DFT results

Task: estimate the r2SCAN result for LiZnSb (lithium zinc antimonide) [P4/nmm, tetragonal].
Answer: average volume per atom 20.9 Å3/atom

Task: estimate the MACE-MPA-0 (machine-learned potential) result for AgGaOSe [R3m, rhombohedral].
Answer: average volume per atom 15.8 Å3/atom

Task: estimate the MACE-MPA-0 (machine-learned potential) result for SeMoO₆ [P4/mmm, tetragonal] (at 2.5 GPa).
Answer: average volume per atom 13.2 Å3/atom

In experiments on Zr3O (R-3c), the volume is 17.83 Å³/atom (diffraction).
Q: What does PBE give for Zr₃O [P6₃22, hexagonal]?
A: The average volume per atom is 18.0 Å3/atom.

In the lab, unstrained Nb3Sb (Pm-3n) shows a volume of 18.19 Å³/atom (diffraction).
Task: estimate the PET-MAD-S 1.6 (machine-learned potential) result for A15 Nb₃Sb (+2% uniaxial strain along [110]).
Answer: average volume per atom 18.7 Å3/atom

Task: estimate the LDA result for MgScSe₂I [I-4m2, tetragonal] (at 3 GPa).
Answer: average volume per atom 26.5 Å3/atom

Q: What does SevenNet-l3i5 (machine-learned potential) give for MgCd₂Ca₂HgO₆ [Cm, monoclinic]?
A: The average volume per atom is 15.8 Å3/atom.

Task: estimate the SevenNet-0 (machine-learned potential) result for ErNbO₄ (erbium niobate) [I-4m2, tetragonal] (+4.5% biaxial strain in the (001) plane).
Answer: average volume per atom 15.5 Å3/atom

Task: estimate the r2SCAN+rVV10 result for AgMgBO₃ [P6₃/mmc, hexagonal].
Answer: average volume per atom 10.4 Å3/atom

Task: estimate the PBEsol result for Fe₂SeTe [Pmmn, orthorhombic] (-2.4% uniaxial strain along [001]).
Answer: average volume per atom 15.8 Å3/atom

As measured, MgLa (Pm-3m) has a volume of 31.29 Å³/atom (diffraction).
Task: estimate the PBEsol result for B2 MgLa.
Answer: average volume per atom 29.8 Å3/atom

Q: What does r2SCAN+D3(BJ) give for Cd₆SSe₅ [R3, rhombohedral]?
A: The average volume per atom is 27.8 Å3/atom.

Task: estimate the MACE-MPA-0+D3(BJ) (machine-learned potential) result for MgTaNbO₆ [P4₂nm, tetragonal].
Answer: average volume per atom 11.6 Å3/atom

As measured, CoFe (Pm-3m) has a volume of 11.66 Å³/atom (diffraction).
Task: estimate the MACE-MPA-0 (machine-learned potential) result for CoFe [R-3m, rhombohedral].
Answer: average volume per atom 11.6 Å3/atom

In experiments on unstrained Bi4Si3O12 (I-43d), the volume is 14.32 Å³/atom (diffraction).
Q: What does PBEsol give for eulytite (bismuth orthosilicate) (-1.6% uniaxial strain along [001])?
A: The average volume per atom is 14.1 Å3/atom.

Task: estimate the LDA result for TlAuNAs [R3m, rhombohedral] (at 3 GPa).
Answer: average volume per atom 19.3 Å3/atom